UO2Br (Cmcm): calculated and measured properties

Volume: calculated: rVV10 21.15 Å³/atom; optB86b-vdW+U 21.32 Å³/atom; r2SCAN+rVV10 20.74 Å³/atom; vdW-DF2 22.49 Å³/atom; HSE06+D3(BJ) 20.04 Å³/atom; r2SCAN+D3(BJ) 20.81 Å³/atom; MACE-MPA-0+D3(BJ) (machine-learned potential) 20.66 Å³/atom | lab: 20.63 Å³/atom (diffraction)